triclinic Ge2 O7 Sr3 [P-1, no. 2] was studied in r2SCAN+rVV10, where its density equals 4.12 g/cm3, its decomposition energy (negative if stable) equals 86 meV atom⁻¹ and its energy of cohesion equals 5.45 eV atom⁻¹.
Within PBEsol+U+V, LiV4O10 [P-1] (element: V) is found to have a mean U_LR of 6.60 eV, a mean extended Hubbard parameter V for metal–ligand pairs (linear response) of 1.40 eV and a d-orbital contribution to the valence band maximum from PBEsol+U+V of 53 %.
Within r²SCAN, the (101) surface of Hf2O [Pnnm] is found to have a surface energy of 2.04 J/m2.
Measurements on C1 Ce1 Mo2 Si2 (P4/mmm) find a band gap of 0 eV (a metal, no gap). tetragonal C1 Ce1 Mo2 Si2 [P4/mmm, no. 123] was studied in r²SCAN, where its calculated band gap equals 0.00 eV.
Within r²SCAN, Ni3In [Pm-3m] is found to have a lowest energy change on exchanging the positions of two dissimilar atoms of 0.87 eV.
Mg2Al2Se3S2 [P-3m1] was studied in DD-RSH-CAM with spin-orbit coupling, where its calculated Eg^dir − Eg (DD-RSH-CAM) equals 0.05 eV.
The (1 0 1) facet of triclinic Li2 Mn1 O8 W2 [P-1, no. 2] was studied in r2SCAN+U, where its surface energy equals 0.79 J/m2.
Within r2SCAN0, triclinic O32 Ti1 Zr15 [P1, no. 1] is found to have a cell volume per atom of 11.0 Å³ per atom.